Simulation summary

Formula  Space group  Theory  Result  experiment
rhombohedral Al₃B₄InO₁₂  #155  r2SCAN meta-GGA  elastic shear modulus 110 GPa; modulus of elasticity 281 GPa; transverse contraction ratio 0.28; mass density 4.07 g/cm³; incompressibility K 200 GPa; AU 0.81  -
rhombohedral Be₉HfNb₂  #166  r2SCAN meta-GGA  optical absorption per unit volume of a small spherical particle in water between 400 and 700 nm 14 μm²/μm³; optical absorption per unit volume of a small spherical particle in water between 700 and 1350 nm 4.7 μm²/μm³  -
87R-carborundum  -  HSE06 hybrid DFT  calculated band gap 2.88 eV  SiC (phase not stated): band gap 2.86 eV (single crystal, 300 K, optical absorption)
Ti2AlC  R3m  r2SCAN meta-GGA  ε″ (interband, 0.5 eV) 52; ε″ (interband, 0.75 eV) 35; ε″ (interband, 1 eV) 27; ε″ (interband, 1.25 eV) 20; ε″ (interband, 1.5 eV) 18; ε″ (interband, 2 eV) 16  -
triclinic C₁₄H₁₂F₂N₄S₂  #2  r²SCAN+rVV10 shifted to the HSE06 gap  n(0) 1.85; high-frequency dielectric constant 3.42; RI at 589 nm 1.92; double refraction at long wavelengths 0.329; optical birefringence at 589 nm 0.376; constringence 16  -
hexagonal Ba₂Si₆Sr  #191  r2SCAN meta-GGA  electron occupation of the 5p subshell per barium atom 6.0; centroid of the occupied Ba 5p PDOS (EF = 0) -13.65 eV; electron occupation of the 3p subshell per silicon atom 3.3; centroid of the occupied Si 3p PDOS (EF = 0) -3.75 eV  -
tetragonal CrGa₂Pd₉  #123  r2SCAN meta-GGA  electric field gradient Vzz at Cr 1.43 ×10²¹ V/m²; (Vxx − Vyy)/Vzz at the Cr site 0.00; Cr NQCC (absolute value) 5.20 MHz; maximum chromium nuclear quadrupole resonance (NQR) frequency 2.60 MHz; electric field gradient Vzz at Ga -0.04 ×10²¹ V/m²; (Vxx − Vyy)/Vzz at the Ga site 0.00  -
tetragonal Al₈Fe₄Sm  #139  r2SCAN meta-GGA  ε′(633 nm) 0.04; imaginary part of the relative permittivity at 633 nm 18  -
orthorhombic GeO₈Y₄  #62  r2SCAN meta-GGA  elastic shear modulus 58.5 GPa; modulus of elasticity 153 GPa; transverse contraction ratio 0.31; mass density 5.26 g/cm³; incompressibility K 127 GPa; AU 0.47  GeO8Y4 (phase not stated): density 5.1 g/cm³
GeS  P63mc  r²SCAN+rVV10 shifted to the HSE06 gap  n(0) 2.83; high-frequency dielectric constant 7.98; RI at 589 nm 3.13; double refraction at long wavelengths 0.168; optical birefringence at 589 nm 0.088; energy at which direct absorption first reaches 1 per micrometre 2.49 eV  GeS (Pnma): refractive index 3.5 (single crystal, 298 K, zero-frequency limit, electronic part only), electronic permittivity 14.8 (along c)
rhombohedral Co₉NbTa₂  #166  r2SCAN meta-GGA  Nb NQCC (absolute value) 14.0 MHz; maximum niobium nuclear quadrupole resonance (NQR) frequency 2.34 MHz  -
rhombohedral ordered LaIn₀.₂₅Ga₀.₇₅  #166  r2SCAN meta-GGA  La 5d contribution to N(EF) in states per eV per La atom 0.57; La 4f contribution to N(EF) in states per eV per La atom 0.067; In 5s contribution to N(EF) in states per eV per In atom 0.035; In 5p contribution to N(EF) in states per eV per In atom 0.19; Ga 4s contribution to N(EF) in states per eV per Ga atom 0.030; Ga 4p contribution to N(EF) in states per eV per Ga atom 0.27  -